r2SCAN+rVV10 gives monoclinic Sb$_{2}$GaP$_{2}$As (Cm, #8) (remark: doubtful: the gap is so narrow that the bands may be crossed or inverted) a calculated lowest direct bandgap of 0.488 eV.

HSEsol predicts that the (001) surface of rock-salt LiCl (Fm-3m) (5.1 Å film) has a calculated lowest direct bandgap of 7.153 eV. Measurements on bulk LiCl (Fm-3m) find a band gap of 9.4 eV.